Simulation summary

MnPt0.5Rh0.5 (Pm-3m, no. 221), random solid solution | DFT (r2SCAN) | V/N 14 Å³ per atom
Al2.5Rh1.5C3 (R-3m, no. 166), random solid solution | DFT (r2SCAN) (remark: The cell didn't keep the structure that is given, since its atoms moved up to 0.9 Å from their sites, so its values are those of a distorted form; Its Rh was calculated without spin, though such an ion may have a moment. In our three tests the state with spin was the lower, so these values may be a wrong state's) | V/N 12 Å³ per atom
(Ta0.738V0.262)2C (P-3m1, no. 164), random solid solution | DFT (r2SCAN) | V/N 13 Å³ per atom
hexagonal KSnP (P63mc, no. 186) | r²SCAN+rVV10 | V/N 29 Å³ per atom
cubic zinc thioaluminate (Fd-3m, no. 227) | DFT (r2SCAN) | V/N 18 Å³ per atom; vs measured: volume 17.88 Å³/atom (diffraction)
Sn0.25Ir0.75O2 (P42/mnm), random alloy | DFT (r2SCAN) (remark: Its Ir was calculated without spin, though such an ion may have a moment. In our three tests the state with spin was the lower, so these values may be a wrong state's) | V/N 11 Å³ per atom
Cu2ZnSn0.875Ge0.125S4 (Pmn21, no. 31), random solid solution | DFT (r2SCAN) | V/N 20 Å³ per atom
Cu2Cd0.333Zn0.667GeSe4 (I-42m, no. 121), random solid solution | DFT (r2SCAN) | V/N 22 Å³ per atom